Calculated properties

With HSE, we obtain for post-perovskite aluminum(III) oxide (3 GPa) a unit-cell parameter a of 2.639 angstrom, a b lattice parameter of 8.803 angstrom, a lattice parameter c of 6.906 angstrom, a ρ of 4.221 g/cm3, an average nearest-neighbor distance ⟨dNN⟩ of 1.856 angstrom and a minimum first-shell distance around Al of 1.855 angstrom. In the lab, Al2O3 (hexagonal close-packed oxygen (corundum), R-3c) at ambient pressure shows a density of 3.96 g/cm³. Calculations on TiPt8 (I4/mmm) (+1% uniaxial strain along [001]) with r²SCAN yield a unit-cell parameter a of 8.327 angstrom, a lattice parameter c of 3.954 angstrom, a ρ of 19.48 g/cm3, an average nearest-neighbor distance ⟨dNN⟩ of 2.721 angstrom, a minimum first-shell distance around Ti of 2.737 angstrom and a largest Ti–ligand distance in the first coordination shell of 2.749 angstrom. Experimentally, unstrained TiPt8 (I4/mmm) has a = 8.312, c = 3.897 Å (diffraction). With r²SCAN, we obtain for WMo11 (No. 71) a unit-cell parameter a of 4.465 angstrom, a b lattice parameter of 6.312 angstrom, a lattice parameter c of 13.39 angstrom, a ρ of 10.91 g/cm3 and an average nearest-neighbor distance ⟨dNN⟩ of 2.730 angstrom. Calculations on CoGa2O6 (No. 58) (ferromagnetically ordered) with r²SCAN yield a unit-cell parameter a of 4.496 angstrom, a b lattice parameter of 4.946 angstrom, a lattice parameter c of 8.239 angstrom, a ρ of 5.337 g/cm3 and an average nearest-neighbor distance ⟨dNN⟩ of 1.851 angstrom. Calculations on C20H28Br2O4 (P21/c) with rVV10 (remark: doubtful) yield a unit-cell parameter a of 6.986 angstrom. Calculations on Au2In4Sn (No. 107) (ε_[001] = -3.6%, uniaxial) with r²SCAN yield a unit-cell parameter a of 3.360 angstrom, a lattice parameter c of 28.88 angstrom, a ρ of 9.897 g/cm3, an average nearest-neighbor distance ⟨dNN⟩ of 3.029 angstrom, a minimum first-shell distance around In of 2.974 angstrom and a largest In–ligand distance in the first coordination shell of 3.620 angstrom. With r²SCAN, we obtain for Sr2Ni6Sn (C2/m) (remark: doubtful) a unit-cell parameter a of 9.549 angstrom and a lattice parameter c of 5.879 angstrom. With r²SCAN+rVV10, we obtain for ZnSnSSe (P63mc) (+0.5% biaxial strain in the (0001) plane) a unit-cell parameter a of 3.945 angstrom, a lattice parameter c of 15.62 angstrom, a ρ of 4.656 g/cm3, an average nearest-neighbor distance ⟨dNN⟩ of 2.493 angstrom, a minimum first-shell distance around Sn of 2.622 angstrom and a largest Sn–ligand distance in the first coordination shell of 2.793 angstrom. With r²SCAN, we obtain for SrMgSn2Se4 (No. 65) a unit-cell parameter a of 8.432 angstrom, a b lattice parameter of 11.90 angstrom, a lattice parameter c of 4.212 angstrom, a ρ of 5.229 g/cm3, an average nearest-neighbor distance ⟨dNN⟩ of 2.908 angstrom and a minimum first-shell distance around Sn of 2.980 angstrom. Calculations on HfTi4S10 (No. 164) (-3% isotropic strain within the (0001) plane) with r²SCAN+D3(BJ) yield a unit-cell parameter a of 3.350 angstrom, a lattice parameter c of 28.93 angstrom, a ρ of 4.077 g/cm3, an average nearest-neighbor distance ⟨dNN⟩ of 2.418 angstrom, a minimum first-shell distance around Hf of 2.478 angstrom and a largest Hf–ligand distance in the first coordination shell of 2.478 angstrom. Calculations on C6H12N2PdS4 (P-1) (-3% biaxial strain in the (100) plane) with HSE06+D3 yield a unit-cell parameter a of 6.655 angstrom, a b lattice parameter of 6.821 angstrom, a lattice parameter c of 7.372 angstrom, a ρ of 2.048 g/cm3, an average nearest-neighbor distance ⟨dNN⟩ of 1.274 angstrom and a minimum first-shell distance around Pd of 2.307 angstrom. As measured, C6H12N2PdS4 (P-1) has a = 6.482, b = 7.034, c = 7.68 Å (295 K, X-ray diffraction, on the paper's own axes). Calculations on beta-dialuminium titanium pentaoxide (+2.4% isotropic strain within the (001) plane) with r²SCAN yield a unit-cell parameter a of 3.682 angstrom, a b lattice parameter of 9.573 angstrom, a lattice parameter c of 9.494 angstrom, a ρ of 3.609 g/cm3, an average nearest-neighbor distance ⟨dNN⟩ of 1.882 angstrom and a minimum first-shell distance around O of 1.849 angstrom. In the lab, Al2TiO5 (pseudobrookite, Cmcm) shows a = 3.6 Å (Cmcm setting, single-crystal X-ray diffraction, on the paper's own axes). In the lab, unstrained Al2TiO5 (orthorhombic, Cmcm) shows a density of 3.67 g/cm³ (298 K). Calculations on Hf3Zr3FeBi2 (No. 189) with r²SCAN yield a unit-cell parameter a of 7.855 angstrom, a lattice parameter c of 3.648 angstrom, a ρ of 10.93 g/cm3 and an average nearest-neighbor distance ⟨dNN⟩ of 2.831 angstrom. Calculations on CdHgZn2S4 (No. 121) (ε_[001] = -1%, uniaxial) with HSE yield a unit-cell parameter a of 5.655 angstrom, a lattice parameter c of 11.34 angstrom, a ρ of 5.240 g/cm3, an average nearest-neighbor distance ⟨dNN⟩ of 2.411 angstrom, a minimum first-shell distance around S of 2.368 angstrom and a largest S–ligand distance in the first coordination shell of 2.547 angstrom. With r²SCAN, we obtain for Ta6NbWC4N4 (No. 42) a unit-cell parameter a of 5.743 angstrom, a b lattice parameter of 5.952 angstrom, a lattice parameter c of 20.58 angstrom, a ρ of 13.85 g/cm3, an average nearest-neighbor distance ⟨dNN⟩ of 2.219 angstrom and a minimum first-shell distance around W of 2.233 angstrom. With r²SCAN, we obtain for AuGe4 (No. 68) a unit-cell parameter a of 5.955 angstrom, a b lattice parameter of 10.71 angstrom, a lattice parameter c of 5.961 angstrom, a ρ of 8.514 g/cm3, an average nearest-neighbor distance ⟨dNN⟩ of 2.624 angstrom and a minimum first-shell distance around Ge of 2.609 angstrom. Calculations on Nb3CrC3 (No. 160) (+1.5% isotropic strain within the (0001) plane) with r²SCAN yield a unit-cell parameter a of 3.144 angstrom, a lattice parameter c of 28.92 angstrom, a ρ of 7.381 g/cm3, an average nearest-neighbor distance ⟨dNN⟩ of 2.153 angstrom, a minimum first-shell distance around Nb of 2.184 angstrom and a largest Nb–ligand distance in the first coordination shell of 2.275 angstrom. Calculations on Ca2GaO3Br (No. 129) (9 GPa) with r²SCAN yield a unit-cell parameter a of 3.733 angstrom, a lattice parameter c of 13.83 angstrom, a ρ of 4.785 g/cm3, an average nearest-neighbor distance ⟨dNN⟩ of 2.141 angstrom and an average first-shell bond length around the Ca site of 2.530 angstrom. With r²SCAN, we obtain for V2MoO8 (No. 35) a unit-cell parameter a of 3.655 angstrom, a b lattice parameter of 19.21 angstrom, a lattice parameter c of 4.072 angstrom, a ρ of 3.784 g/cm3, an average nearest-neighbor distance ⟨dNN⟩ of 1.729 angstrom and a minimum first-shell distance around V of 1.599 angstrom. Experimentally, V2MoO8 (Cmm2) has a = 3.62, b = 19.4, c = 4.13 Å (diffraction, on the paper's own axes). With r²SCAN, we obtain for Hf3Ru4Zn (No. 166) (+3% isotropic strain within the (0001) plane) a unit-cell parameter a of 4.638 angstrom, a lattice parameter c of 21.30 angstrom, a ρ of 12.62 g/cm3, an average nearest-neighbor distance ⟨dNN⟩ of 2.623 angstrom, a minimum first-shell distance around Ru of 2.604 angstrom and a largest Ru–ligand distance in the first coordination shell of 3.222 angstrom. Calculations on CaZrNb2O8 (No. 119) with HSE yield a unit-cell parameter a of 7.141 angstrom, a lattice parameter c of 6.486 angstrom, a ρ of 4.469 g/cm3, an average nearest-neighbor distance ⟨dNN⟩ of 1.898 angstrom, a minimum first-shell distance around Zr of 2.165 angstrom and a largest Zr–ligand distance in the first coordination shell of 2.351 angstrom. Calculations on Mg2AgF5 (No. 63) (+1% isotropic strain within the (001) plane) with HSE yield a unit-cell parameter a of 3.935 angstrom, a b lattice parameter of 10.42 angstrom, a lattice parameter c of 10.02 angstrom, a ρ of 4.066 g/cm3, an average nearest-neighbor distance ⟨dNN⟩ of 2.048 angstrom and a minimum first-shell distance around Ag of 2.426 angstrom. With r²SCAN, we obtain for Sc4AgGa2In (No. 166) (16 GPa) a unit-cell parameter a of 4.608 angstrom, a lattice parameter c of 22.68 angstrom, a ρ of 6.474 g/cm3, an average nearest-neighbor distance ⟨dNN⟩ of 2.778 angstrom, a minimum first-shell distance around Sc of 2.765 angstrom and a largest Sc–ligand distance in the first coordination shell of 3.336 angstrom. With r²SCAN, we obtain for Cu4PbSiS4Se2 (No. 8) a unit-cell parameter a of 6.647 angstrom, a b lattice parameter of 11.59 angstrom, a lattice parameter c of 6.644 angstrom, a ρ of 5.282 g/cm3, an average nearest-neighbor distance ⟨dNN⟩ of 2.259 angstrom and a β (conventional cell) of 107.6 degrees.